First-principles data

DFT-PBE run on PbSnSTe (Pmmn, #59), ε_[001] = +1.2%, uniaxial (remark: without LO-TO splitting) finished: highest zone-center phonon frequency = 160 cm-1
DFT-PBEsol run on β-TeO₃, -4.5% biaxial strain in (0001), no Poisson relaxation (remark: without LO-TO splitting) finished: highest zone-center phonon frequency = 837 cm-1
DFT-r2SCAN run on In₄P₂AsSb (P4̄m2, #115), (001) plane strained biaxially by +1.5% (remark: without LO-TO splitting) finished: highest zone-center phonon frequency = 301 cm-1
DFT-r2SCAN run on C11b NbSi2 (I4/mmm), +1% biaxial strain in the (001) plane (remark: without LO-TO splitting) finished: highest zone-center phonon frequency = 337 cm-1
PET-OMat-S (machine-learned potential) run on BaMgAgN (F4̄3m, #216) (remark: without LO-TO splitting) finished: highest zone-center phonon frequency = 160 cm-1
r²SCAN+D3(BJ) run on ordered Mg₀.₂₅Zn₀.₇₅S (P3m1, #156) (remark: without LO-TO splitting) finished: highest zone-center phonon frequency = 403 cm-1
DFT-r2SCAN run on LiPdAl₂ (Fm3̄m, #225) (remark: without LO-TO splitting) finished: highest zone-center phonon frequency = 442 cm-1
PET-MAD-S 1.6 (machine-learned potential) run on HfWS₅ (I4mm, #107) (remark: without LO-TO splitting) finished: highest zone-center phonon frequency = 536 cm-1
DFT-PBEsol run on WCu (P4/mmm) (remark: without LO-TO splitting) finished: highest zone-center phonon frequency = 246 cm-1
PET-OMat-S (machine-learned potential) run on ZrMoWTiO₈ (Pm, #6) (remark: doubtful: it relaxed to a cell whose proportions differ from the given one's by over 8%; without LO-TO splitting) finished: highest zone-center phonon frequency = 786 cm-1
DFT-PBE run on NaNO2 (Imm2), +1.6% uniaxial strain along [010], other dimensions held (remark: without LO-TO splitting) finished: highest zone-center phonon frequency = 1287 cm-1; vs experiment: unstrained NaNO2 (Imm2): highest zone-centre phonon 1327 cm⁻¹ (powder, Raman)
GFN1-xTB (tight binding) run on B20 CoSi, (111) plane strained biaxially by +1.6% (remark: without LO-TO splitting) finished: highest zone-center phonon frequency = 405 cm-1; vs experiment: unstrained CoSi (B20 cubic, P213): highest zone-centre phonon 423.4 cm⁻¹ (single crystal, 40 K, inelastic neutron scattering)
PET-OMat-S (machine-learned potential) run on Pb₂Sn₂S₃Te (Pmmm, #47) (remark: without LO-TO splitting) finished: highest zone-center phonon frequency = 188 cm-1
PET-OMAD-S (machine-learned potential) run on fluorite-type Al2Cu (Fm-3m), -3% biaxial strain in the (001) plane, other dimensions held (remark: without LO-TO splitting) finished: highest zone-center phonon frequency = 330 cm-1
DFT (LDA) run on ordered InP₀.₅As₀.₅ (P4̄m2, #115), +2.25% [001] uniaxial strain, lateral dimensions fixed (remark: without LO-TO splitting) finished: highest zone-center phonon frequency = 295 cm-1
DFT-PBE run on LaScY₂O₆ (R3, #146) (remark: without LO-TO splitting) finished: highest zone-center phonon frequency = 569 cm-1
PET-OMat-S (machine-learned potential) run on Cd₃SnS₂Te₂ (P4/mmm, #123) (remark: without LO-TO splitting) finished: highest zone-center phonon frequency = 179 cm-1
vdW-DF2 run on ScAlO3 (R3m) (remark: without LO-TO splitting) finished: highest zone-center phonon frequency = 632 cm-1
DFT-PBE run on trigonal K₃NaCr₂O₈, at 3 GPa (remark: without LO-TO splitting) finished: highest zone-center phonon frequency = 977 cm-1; vs experiment: K3NaCr2O8 (P-3m1) at ambient pressure: highest zone-centre phonon 943.5 cm⁻¹ (powder, 297 K, infrared absorption)
rev-vdW-DF2 run on ordered Ga₀.₇₅Al₀.₂₅As (P3m1, #156), ε_[0001] = +3.6%, uniaxial (remark: without LO-TO splitting) finished: highest zone-center phonon frequency = 339 cm-1
PET-MAD-S 1.6 (machine-learned potential) run on BaCaGa₂Bi₂ (P2/m, #10) (remark: without LO-TO splitting) finished: highest zone-center phonon frequency = 236 cm-1
MACE-MPA-0 (machine-learned potential) run on TiZr₂NbSi₄ (Pmm2, #25) (remark: without LO-TO splitting) finished: highest zone-center phonon frequency = 349 cm-1
PET-OMat-S (machine-learned potential) run on ordered Na₀.₅Li₀.₅Si (C2/c, #15) (remark: without LO-TO splitting) finished: highest zone-center phonon frequency = 547 cm-1
PET-OMAD-S+D3(BJ) (machine-learned potential) run on ordered Sc₀.₆In₀.₄N (R3̄m, #166) (remark: without LO-TO splitting) finished: highest zone-center phonon frequency = 648 cm-1
DFT (LDA) run on wurtzite InP (P63mc) (remark: without LO-TO splitting) finished: highest zone-center phonon frequency = 336 cm-1; vs experiment: InP (zinc blende, F-43m): highest zone-centre phonon 305 cm⁻¹ (single crystal, 300 K, Raman scattering)
PET-OMat-S (machine-learned potential) run on PbSe, sheet (remark: without LO-TO splitting) finished: highest zone-center phonon frequency = 164 cm-1
DFT-PBE run on NbO (Pm3̄m, #221) (remark: without LO-TO splitting) finished: highest zone-center phonon frequency = 482 cm-1
DFT-r2SCAN run on InGaTe2 (I4/mcm) (remark: without LO-TO splitting) finished: highest zone-center phonon frequency = 226 cm-1
PET-MAD-S 1.6+D3(BJ) (machine-learned potential) run on Pt₃S₂Se₄ (C2/m, #12), -2.4% biaxial strain in (001), no Poisson relaxation (remark: doubtful: it relaxed to a cell whose proportions differ from the given one's by over 8%; without LO-TO splitting) finished: highest zone-center phonon frequency = 328 cm-1
EAM (force field) run on TiW (Pm3̄m, #221), (001) plane strained biaxially by -0.5% (remark: without LO-TO splitting) finished: highest zone-center phonon frequency = 256 cm-1
DFT-PBEsol run on LiRh (P6̄m2, #187), (0001) plane strained biaxially by -2% (remark: without LO-TO splitting) finished: highest zone-center phonon frequency = 441 cm-1
DFT-r2SCAN run on ordered Cs₀.₅Li₀.₅Te (P6₃/mmc, #194), at 1.5 GPa (remark: without LO-TO splitting) finished: highest zone-center phonon frequency = 210 cm-1